With r2SCAN+SOC, we obtain for FrRbSnO3 (space group C2/c) a r2SCAN gap with SOC of 2.46 eV. Experiment gives Pb3Mg3(TeO6)(PO4)2 (P321) a band gap of 4.96 eV (trigonal). Calculations on Pb3Mg3(TeO6)(PO4)2 (space group P321) with r2SCAN+SOC yield a r2SCAN gap with SOC of 3.65 eV. With r2SCAN+SOC, we obtain for Rb3SbS3 (space group P213) a r2SCAN gap with SOC of 3.02 eV. With r2SCAN+SOC, we obtain for Na2Mg2SbP (space group P4mm) a r2SCAN gap with SOC of 1.23 eV. Calculations on Y2CBr2 (space group R-3m) with r2SCAN+SOC yield a r2SCAN gap with SOC of 1.13 eV. Calculations on Pb(AsF6)F (space group P-1) with r2SCAN+SOC yield a r2SCAN gap with SOC of 4.90 eV. With r2SCAN+SOC, we obtain for Cs4AlSbCl12 (space group P4/mmm) a r2SCAN gap with SOC of 0.96 eV. Measurements on CaZnOS (P63mc) find a band gap of 3.7 eV (experimental value quoted from Sambrook et al. 2007). With r2SCAN+SOC, we obtain for CaZnOS (space group P6_3mc) a r2SCAN gap with SOC of 3.37 eV.